crystal; symmetry; system; functional; remark; result; lab value
BaSi(PO4)2(100) slab; C2/m, no. 12; O termination above O; r²SCAN; -; surface energy σ 0.9 J m⁻²; -
Cu2HgSnSe3S; Cm, no. 8; substitutional magnesium impurity at the copper site (Mg_Cu), in the growth that favours it most; r2SCAN with HSE06 band edges; -; defect formation energy at mid-gap 0.25 eV; -
Ti4C3O(01-12) slab; R-3m, no. 166; a half layer of Ti termination above a half layer of C, a half layer of Ti and CO; r²SCAN; -; vertical relaxation of surface titanium (negative towards the centre of the slab) -0.45 Å; -
ZnSi0.375Ge0.625N2; Pna21; random alloy; r²SCAN; -; "heat of mixing 6.3 meV per atom; symmetric Margules parameter W 0.108 eV per shared site; density 5.67 g/cc; volume expansion relative to Vegard's rule 0.0 %"; -
baghdadite (Ca3ZrSi2O9); -; substitutional lithium impurity at the calcium site (Li_Ca), site 4e at 0.36 0.08 0.39; r2SCAN with HSE06 band edges; further charges may be stable; "no. of unpaired electrons for defect charge 0 1; no. of unpaired electrons for defect charge -1 0.00"; -
RbH2PO3(010) slab; P21/c, no. 14; H (out of H2O) termination above Rb (out of RbO), a half layer of P2O2, O (out of RbO), 2 H, O, HO (out of H2O) and O, from the bulk band edges; r²SCAN; -; valence band maximum below the vacuum level 6.4 eV; -
Ce4NS3Cl3(010) slab; Cmc21, no. 36; S termination above 2 Cl, from the bulk band edges; r²SCAN; -; valence band maximum below the vacuum level 4.5 eV; -
LiCrP2O7(001) slab; P21, no. 4; O termination above PO and O, from the bulk band edges; HSE06; -; E_vac − E_CBM 5.7 eV; -
zinc blende ZnTe; -; interstitial phosphorus (P_i) diffusion, q=-1; r²SCAN; The final single points moved r2SCAN's barrier by -0.15 eV, so it depends on the k-points, or on which electronic state a run finds; barrier to migration along, but not necessarily only along, [1 0 -1] 0.49 eV; -
RhGa3(111) slab; P42/mnm, no. 136; Ga termination above 2 Ga; r²SCAN; -; work function Φ 4.3 eV; -
Sc2O2(SeO3); P21/c, no. 14; (100) face, O termination above Se, from the bulk band edges; r²SCAN; -; valence band maximum below the vacuum level 6.9 eV; -
C5H4N2O7U; P21/c, no. 14; -; r2SCAN+rVV10; -; V/N 11 A^3/atom; volume 10.89 Å³/atom (173 K, diffraction)
2H-MoS2; P63/mmc; O on S's site; HSE06; shallow levels aren't counted; stable charge state for all Fermi levels in the gap 0 e; -
AgZn2AlSe4; I-42m, no. 121; aluminum vacancy (V_Al); r2SCAN with HSE06 band edges; further charges may be stable; "no. of unpaired electrons for defect charge +1 0.00; no. of unpaired electrons for defect charge 0 1; no. of unpaired electrons for defect charge -1 2; no. of unpaired electrons for defect charge -2 1; no. of unpaired electrons for defect charge -3 0.00"; -
AgCuHgGeS4; I-4, no. 82; substitutional antimony impurity at the germanium site (Sb_Ge), in the growth that favours it most; r2SCAN with HSE06 band edges; further charges may be stable; formation energy at the VBM for charge state +1 0.27 eV; -
orthorhombic InVO4(110) slab; -; O termination above V and 2 O, from the bulk band edges; r²SCAN; -; E_vac − E_CBM 6.8 eV; -